ordered FeSi0.875Ge0.125 in R3, no. 146; MACE-MPA-0 (machine-learned potential); average volume per atom: 11.0 Å^3/atom
InSnI3 in R-3, no. 148; MACE-MPA-0 (machine-learned potential); average volume per atom: 47.8 Å^3/atom
Sc3URe8 in P3m1, no. 156; DFT-r2SCAN (remark: doubtful); average volume per atom: 17.5 Å^3/atom
Ti2Ni12AlGa in I4/mmm; PET-OMat-S (machine-learned potential); average volume per atom: 11.5 Å^3/atom
CoSeBr in C2/m, no. 12; rVV10 (remark: doubtful: it relaxed to a cell whose proportions differ from the given one's by over 8%); average volume per atom: 21.2 Å^3/atom
HfGeO4 (hafnium germanate) in I4_1/amd, no. 141; r²SCAN+D3(BJ)-ATM; average volume per atom: 11.6 Å^3/atom; vs measured: HfGeO4 (I41/a): volume = 10.34 Å³/atom (diffraction)
Rb4OBr2 in I4/mmm, no. 139; DFT-PBEsol; average volume per atom: 35.8 Å^3/atom; vs measured: volume = 36.52 Å³/atom (diffraction)
LiNbO3-type ZnTiO3 in R3c; DFT-HSE06; average volume per atom: 10.3 Å^3/atom
Ag2Al2STe3 in C2; PET-OMAD-S (machine-learned potential); average volume per atom: 27.3 Å^3/atom
Li2AgVS3Se in Cm; DFT (LDA); average volume per atom: 24.2 Å^3/atom
VAlFe2 in F222; MACE-MPA-0 (machine-learned potential); average volume per atom: 12.1 Å^3/atom
Hf2Zr2S3O3 in Cm, no. 8; DFT-r2SCAN; average volume per atom: 15.9 Å^3/atom
Gd2Co7-type Y2Ni7; DFT-PBEsol; average volume per atom: 13.6 Å^3/atom
TiAg2 in P6/mmm, no. 191; PET-OMAD-S (machine-learned potential); average volume per atom: 16.5 Å^3/atom
Zr6RuIn2 in P-62m, no. 189; BLYP; average volume per atom: 23.0 Å^3/atom
V6Mo5In in Immm, no. 71; DFT-r2SCAN; average volume per atom: 14.7 Å^3/atom